URhIn [P-62m]
functional: DFT (r2SCAN)
per-atom electron population of the occupied U(6d) states: 2.6
mean energy of the filled uranium 6d states measured from the Fermi level: -2.54 eV
per-atom electron population of the occupied U(5f) states: 2.9
mean energy of the filled uranium 5f states measured from the Fermi level: -0.69 eV
per-atom electron population of the occupied Rh(4d) states: 8.2
mean energy of the filled rhodium 4d states measured from the Fermi level: -2.64 eV

Ba2CuPtO6 [P-3m1]
functional: DFT (r2SCAN)
Cu-site μ$_{spin}$ magnitude (incl. SOC): 0.74 μ_B

tetragonal silver tungsten sulfide [P$\bar{4}$2m, tetragonal]
functional: r2SCAN+rVV10
elastic stiffness C11: 73.2 GPa
elastic stiffness C12: 8.4 GPa
elastic stiffness C13: 5.4 GPa
elastic stiffness C33: 24.1 GPa
elastic stiffness C44: 4.9 GPa
elastic stiffness C66: 6.0 GPa

tetragonal yttrium copper indium germanide Y$_{2}$Cu$_{4}$InGe$_{3}$ [P$\bar{4}$m2, tetragonal]
functional: DFT (r2SCAN)
real part of the dielectric constant at a wavelength of 633 nm: 4.0
ε″(633 nm): 19

triclinic C$_{24}$H$_{24}$N$_{2}$O$_{8}$ [P$\bar{1}$, triclinic]
functional: r2SCAN+rVV10
conduction-band effective mass: 4.80 m_e

monoclinic lanthanum scandium zirconium arsenide La$_{2}$ScZrAs$_{4}$ [P2/m, monoclinic]
functional: DFT (r2SCAN)
La 5d contribution to N(E$_{F}$) in states per eV per La atom: 0.30
La 4f contribution to N(E$_{F}$) in states per eV per La atom: 0.067
Sc 3d contribution to N(E$_{F}$) in states per eV per Sc atom: 0.26
Zr 4d contribution to N(E$_{F}$) in states per eV per Zr atom: 0.61
As 4s contribution to N(E$_{F}$) in states per eV per As atom: 0.002
As 4p contribution to N(E$_{F}$) in states per eV per As atom: 0.078

monoclinic rubidium iron selenide Rb$_{3}$FeSe$_{4}$ [C2, monoclinic]
functional: r2SCAN+rVV10
mean atoms-in-molecules (AIM) basin volume for Rb: 29.5 Å³
mean atoms-in-molecules (AIM) basin volume for Fe: 13.4 Å³
mean atoms-in-molecules (AIM) basin volume for Se: 40.0 Å³

triclinic palladium gallium selenide Pd$_{8}$GaSe$_{2}$ [P$\bar{1}$, triclinic]
functional: DFT (r2SCAN)
ρλ product along the least favorable axis: 23.3 ×10⁻¹⁶ Ω m²

Hf3Nb3Sn2 [R32]
functional: DFT (r2SCAN)
elastic stiffness C11: 167 GPa
elastic stiffness C12: 115 GPa
elastic stiffness C13: 133 GPa
elastic stiffness C33: 137 GPa
elastic stiffness C44: 53.5 GPa
elastic stiffness C14: 33.8 GPa

tetragonal lanthanum yttrium indium oxide La$_{2}$YInO [P4/mmm, tetragonal]
functional: r2SCAN+rVV10
calculated electronic band gap: 0.0 eV

monoclinic potassium cadmium uranium sulfide K$_{2}$CdUS$_{4}$ [P2/m, monoclinic]
functional: r2SCAN+rVV10
U-site μ$_{spin}$ magnitude (incl. SOC): 1.80 μ_B
total spin magnetization with SOC: 1.91 μB per formula unit

K2MoBr4Cl2 [C2/m]
functional: r2SCAN+U+rVV10
average partial charge on potassium by Bader partitioning: 0.87 e
average partial charge on molybdenum by Bader partitioning: 1.82 e
average partial charge on bromine by Bader partitioning: -0.59 e
average partial charge on chlorine by Bader partitioning: -0.62 e

double perovskite RuNiY$_{2}$O$_{6}$
functional: r2SCAN+U
conduction-band effective mass: 6.40 m_e

monoclinic Pt-Au-Sn compound PtAuSn$_{6}$ [C2/m, monoclinic]
functional: DFT (r2SCAN)
V/N: 27 Å^3/atom

trigonal silver magnesium fluoride AgMgF$_{6}$ [P$\bar{3}$1c, trigonal]
functional: DFT (r2SCAN)
minimum Ag–F interatomic distance: 1.98 Å
minimum Mg–F interatomic distance: 2.00 Å

triclinic C$_{14}$H$_{34}$CuN$_{4}$O$_{18}$S$_{2}$ [P$\bar{1}$, triclinic]
functional: r2SCAN+rVV10
calculated electronic band gap: 1.6 eV

monoclinic Ba-In compound BaIn$_{4}$ [C2/m, monoclinic]
functional: DFT (r2SCAN)
V/N: 30 Å^3/atom

monoclinic sodium scandium vanadium oxide NaScV$_{2}$O$_{7}$ [C2, monoclinic]
functional: DFT (r2SCAN)
V/N: 14 Å^3/atom

hexagonal potassium lutetium sulfide [P6$_{3}$/mmc, hexagonal]
functional: r2SCAN+rVV10
V/N: 24 Å^3/atom
expt.: KLuS2 (R-3m): volume = 24.61 Å³/atom (301 K, diffraction)

tetragonal Fr$_{4}$PoSe [P4/mmm, tetragonal]
functional: r2SCAN+rVV10
ab-plane hole mass: 2.8 m_e
hole effective mass along the c axis: 2.0 m_e

orthorhombic ZnCu$_{2}$GeSe$_{2}$S$_{2}$ [Fmm2, orthorhombic]
functional: DFT (r2SCAN)
elastic stiffness C44: 43.8 GPa
elastic stiffness C55: 46.3 GPa
elastic stiffness C66: 20.1 GPa

cubic barium palladium hafnium oxide Ba$_{2}$PdHfO$_{6}$ [Fm$\bar{3}$m, cubic]
functional: DFT (r2SCAN)
energy separation between the two highest valence bands: 0.00 eV

monoclinic Ca-Pt-Ga-Sn compound Ca$_{2}$Pt$_{2}$GaSn$_{3}$ [Cm, monoclinic]
functional: DFT (r2SCAN)
G: 35.0 GPa
Young's modulus: 90.3 GPa
Poisson's ratio σ: 0.29
volumetric mass density: 8.48 g/cm^3
bulk modulus B: 66.9 GPa
universal anisotropy factor A$_{U}$: 1.1

triclinic C$_{10}$H$_{9}$ClN$_{4}$S [P$\bar{1}$, triclinic]
functional: hybrid DFT (HSE06)
calculated electronic band gap: 3.0 eV